Simulation summary

Compound  Symmetry  System  Method  Result  measured
MoPt2Si3  Pmc2_1  -  DFT-r2SCAN  spin polarization P of the electric current (P < 0 for minority spin) 0.0 %; lowest intraband plasma frequency over all polarization directions 2.55 eV; free-carrier plasma frequency along the direction where it is highest 4.20 eV; ρ × λ 25.0 10⁻¹⁶ Ω m²; ρλ figure of merit along the optimum axis 19.5 10⁻¹⁶ Ω m²; (ρλ)_max (worst axis) 50.3 10⁻¹⁶ Ω m²  -
Tl2CdSnTe4  I-42m  -  r2SCAN+rVV10  density ρ 7.31 g/cc; energy relative to competing phases -17 meV/atom; cohesion energy 2.82 eV atom⁻¹  -
zirconium monoarsenide  Fm-3m  -  PET-OMat  (∂P/∂T)_V at 300 K (MLIP) 4.97 MPa/K  -
Sr2BiBr  R-3m  -  r2SCAN+rVV10  cell volume per atom 37.0 Å³/atom  -
BaZnIn3  I4mm  -  linear response in r2SCAN  EPC constant λ calculated with r2SCAN 0.43  -
CsCu2TaSe4  Ama2  -  r2SCAN+rVV10  density ρ 5.79 g/cc; cohesion energy 4.41 eV atom⁻¹  -
Zn3BeTe4  P-43m  -  DFT-HSE06  calculated E_gap 2.78 eV  -
sodium zinc antimonide  P6_3mc  -  DFT-r2SCAN  cell volume per atom 22.5 Å³/atom  NaZnSb (P4/nmm): volume = 24.61 Å³/atom (diffraction)
YPtSi  Pnma  -  DFT-r2SCAN  formation enthalpy -1.28 eV atom⁻¹  -
WRh3  P6_3/mmc  -  DFT-r2SCAN  Drude plasma frequency calculated with r2SCAN 4.53 eV; 300 K resistivity of 8-nm-wide square nanowires calculated with the r²SCAN functional 25.1 uOhm cm; phonon-limited resistivity at 77 K from the Ziman formula (r2SCAN) 2.75 uOhm cm; r2SCAN phonon-limited TCR at 300 K 0.372 % per K; Drude momentum relaxation time at T = 300 K calculated with r²SCAN 11.1 fs; resistivity anisotropy ρ_max/ρ_min 1.21  -
O3-NaScO2  -  -  DFT-r2SCAN  density ρ 3.57 g/cc; energy relative to competing phases -195 meV/atom; cohesion energy 5.81 eV atom⁻¹  -
scandium oxide bromide  C2/m  -  r2SCAN+D4, averaged at 300 K  avg. mh* 1.45 m₀  -
NaSbSe2  C2/c  -  r2SCAN+rVV10  net spin moment 0.00 μ_B/atom  -
δ-tripotassium hexafluoroaluminate  -  -  r2SCAN, of the electrons alone, at long wavelengths  refr. index 1.380; double refraction 0.000  K3AlF6 (I41/a): refractive index = 1.377 (at 589 nm)
KLiTe  P6_3/mmc  -  r2SCAN, of the electrons alone, at long wavelengths  double refraction 0.014; refr. index 2.010  -
Cs2LiTlF6  Fm-3m  -  DFT-r2SCAN  net spin moment 0.00 μ_B/atom  -
YPdSb  F-43m  (310) surface plane  r2SCAN+rVV10  surface energy per unit area 1.44 J/m^2  -
soda ash  P6_3/mmc  -  DFT-HSE06  electronic dielectric constant 2.14; lowest zone-center optical phonon frequency -138 cm-1; highest zone-centre vibrational frequency including the LO shift 1615 cm-1  -
Hf2TlC  P6_3/mmc  -  DFT-PBEsol  electrical resistivity at 300 K 11.5 uOhm cm  -
CeNiAl2  Cmcm  -  PBEsol, Reuss's bound at 300 K  BR (300 K, PBEsol) 77 GPa  -
NaLuO2  R-3m  -  DFT-r2SCAN  formation enthalpy -3.06 eV atom⁻¹  -
SrZnIn3  I4mm  -  r2SCAN with the coupling to phonons  electronic specific heat coefficient γ calculated with r2SCAN 3.59 mJ/(mol K²)  -
actinium dihydride  Fm-3m  -  r2SCAN with the coupling to phonons  electronic specific heat coefficient γ calculated with r2SCAN 2.58 mJ/(mol K²)  -
CaPtSi  P2_13  (110) surface plane, alternative slab cut  DFT-r2SCAN  surface energy per unit area 1.25 J/m^2  -